Computed values

At the r²SCAN+rVV10 level, C$_{14}$H$_{13}$NO$_{2}$ [P$\bar{1}$, no. 2] shows a formation energy of -0.18 eV/atom.
At the DFT-r2SCAN level, α-NaHg shows a formation energy of -0.27 eV/atom. Experimentally, it has a formation enthalpy of -46.02 kJ/mol (291 K, thermochemical data quoted from Bichowsky and Rossini).
At the DFT-r2SCAN level, YAcCu$_{2}$Ge$_{2}$ [P$\bar{3}$m1, no. 164] shows a formation energy of -0.72 eV/atom.
According to DFT-r2SCAN, YMgSn [Pnma, no. 62] has a formation energy of -0.64 eV/atom.
According to r²SCAN+rVV10, BaSrAsCl [R3m, no. 160] has a formation energy of -2.00 eV/atom.
At the DFT-r2SCAN level, MgPdZn4 [F-43m] shows a formation energy of -0.32 eV/atom.
According to r²SCAN+U+rVV10, K$_{2}$CaVCl$_{6}$ [Fm$\bar{3}$m, no. 225] has a formation energy of -2.18 eV/atom.
At the r²SCAN+rVV10 level, Rb$_{3}$DySc$_{2}$Se$_{6}$ [C2/m, no. 12] shows a formation energy of -1.92 eV/atom.
At the DFT-r2SCAN level, Pd$_{20}$Sb$_{7}$ [R$\bar{3}$, no. 148] shows a formation energy of -0.44 eV/atom.
According to DFT-r2SCAN, AgZn6Al3 [P-3m1] has a formation energy of 0.01 eV/atom.
According to DFT-r2SCAN, Sr$_{2}$IrIn$_{3}$ [P6$_{3}$/mmc, no. 194] has a formation energy of -0.50 eV/atom.
At the r²SCAN+rVV10 level, TiNb$_{2}$S$_{6}$ [C2/m, no. 12] shows a formation energy of -1.29 eV/atom.
At the r²SCAN+U level, MnO(SO$_{4}$) [P$\bar{1}$, no. 2] shows a formation energy of -1.52 eV/atom.
At the r²SCAN+U level, Mn$_{2}$InO$_{5}$ [Pbam, no. 55] shows a formation energy of -1.94 eV/atom.
According to DFT-r2SCAN, Y2RhSi2 [C2/m] has a formation energy of -1.03 eV/atom.
According to DFT-r2SCAN, Cs2Ag3CeF12 [C2] has a formation energy of -2.44 eV/atom.